Simulation summary

| formula | space group | case | theory | result | expt. |
|---|---|---|---|---|---|
| Ac3Si6N11 | No. 113 | - | r2SCAN | bulk modulus 170 GPa | - |
| CoMnScSbO6(0001) | No. 146 | - | r2SCAN | specific surface energy 0.8 J m⁻² | - |
| Ta5Se2 | No. 139 | - | optB86b-vdW | cell volume per atom 19 Å³/atom | - |
| Ti3Ag2Al4 | I4/mmm | (001) surface, slab: large | r2SCAN | r²SCAN ΔE_ads(F) 0.07 eV | - |
| Ta5Re2Pd | No. 123 | - | r2SCAN | cell volume per atom 17 Å³/atom | - |
| NaSr4B3N6 | Im-3m | - | PBEsol | E_f -1.1 eV/atom | - |
| Dy5Lu3Mg2Ir2 | No. 216 | - | r2SCAN | calculated density 9.37 g/cc; DOS at the Fermi level 0.90 per eV per atom | - |
| Nb6Ni16Ge3As4 | No. 139 | - | r2SCAN | cell volume per atom 13 Å³/atom | - |
| In23NbSb8S48 | No. 6 | - | HSEsol | magnetic moment per atom 0.0 μB per atom | - |
| Co2Ga2Rh3Te8 | No. 164 | - | r2SCAN+rVV10 | elastic shear modulus 22 GPa; E-modulus 59 GPa | - |
| CO2 | No. 167 | - | r2SCAN+rVV10 | cell volume per atom 13 Å³/atom | CO2 (Pa-3): volume = 14.82 Å³/atom (150 K, diffraction) |
| Mn2VAl | Fm-3m | - | r2SCAN | calculated density 5.62 g/cc; signed distance to the hull of all other phases (positive above) -32 meV atom⁻¹; cohesive energy of the solid 4.04 eV/atom; DOS at the Fermi level 0.42 per eV per atom | - |
| NiPd4Al(131) | No. 65 | - | r2SCAN | specific surface energy 1.6 J m⁻² | - |
| ScTi5N4(001) | No. 70 | - | PBEsol | work function Φ 3.2 eV | - |
| Zr5TiMo12O47Se | P1 | start: r²SCAN | GW (G0W0 from r2SCAN) | theoretical bandgap energy 3.3 eV | - |
| RuVO2F6 | No. 5 | - | r2SCAN+rVV10 | E_f -2.3 eV/atom | - |